DFT results

Sr2Au (Pnnm) by DFT (LDA) → volume per atom 38.2 Å³/atom
Zr2Se (P63/mmc) by SevenNet-0 (machine-learned potential) → volume per atom 21.9 Å³/atom; vs experiment: Zr2Se (Pnnm): volume = 19.91 Å³/atom (diffraction)
CaMgAl (Imma) by DFT-HSE06 → volume per atom 24.6 Å³/atom
V5Ga (P2/m) by DFT-HSE06 → volume per atom 13.3 Å³/atom
MgScPt (P21/m) by vdW-DF3-opt2 → volume per atom 18.4 Å³/atom
RbAu (rubidium auride) (Fm-3m) by DFT-r2SCAN → volume per atom 42.2 Å³/atom; vs experiment: RbAu (Pm-3m): volume = 34.64 Å³/atom (diffraction)
3R-MoS2 (R3m), +1.5% uniaxial strain along [11-20] by BEEF-vdW → volume per atom 19.6 Å³/atom; vs experiment: unstrained MoS2 (R3m): volume = 17.61 Å³/atom (diffraction)
Rh3Ag2Sb (P-3m1), +1.2% biaxial strain in the (0001) plane by DFT-HSE06 → volume per atom 15.9 Å³/atom
YScZn2 (Fm-3m) by SCAN → volume per atom 20.4 Å³/atom
NaGeP (P3m1) by DFT-r2SCAN → volume per atom 21.6 Å³/atom
MgHf2Zr (P4mm) by PET-MAD-S 1.6 (machine-learned potential) → volume per atom 22.5 Å³/atom
In4Al2PSb5 (P3m1) by DFT-PBEsol → volume per atom 31.1 Å³/atom
BaSiF6 (barium hexafluorosilicate) (Fm-3m), ε_biax = +1.5% in the (001) plane by PET-MAD-S 1.6 (machine-learned potential) → volume per atom 20.2 Å³/atom; vs experiment: unstrained BaSiF6 (R-3m): volume = 13.08 Å³/atom (diffraction)
TlTeH (P-1), ε_biax = +0.8% in the (100) plane by DFT (LDA) → volume per atom 26.2 Å³/atom
RbSnSb (R3m) by HSE12 → volume per atom 38.9 Å³/atom
Ti2CoN (Cmcm) by DFT-PBEsol → volume per atom 11.2 Å³/atom
CsTlCu2Br4 (I222) by DFT-r2SCAN → volume per atom 34.9 Å³/atom
fluorite-type AuIn2, +1.6% [111] uniaxial strain by AM05 → volume per atom 23.8 Å³/atom; vs experiment: unstrained AuIn2 (Fm-3m): volume = 22.91 Å³/atom (diffraction)
BaGa2SiN4 (I-42m) by PET-MAD-S 1.6 (machine-learned potential) → volume per atom 12.9 Å³/atom
Rh4Ni (I4/m), at a pressure of 10 GPa by DFT-r2SCAN → volume per atom 12.7 Å³/atom
Zn4Hf4Bi3Sb (I4mm) by DFT-r2SCAN → volume per atom 22.0 Å³/atom
NaHg2AlS4 (I-42m) by DFT-r2SCAN → volume per atom 24.3 Å³/atom
WOCl4 (tungsten oxytetrachloride) (I4) by vdW-DF2 → volume per atom 24.8 Å³/atom; vs experiment: volume = 23.94 Å³/atom (diffraction)
In2Ga2N3As (Pmm2), ε_biax = +3.6% in the (010) plane by DFT-r2SCAN → volume per atom 16.6 Å³/atom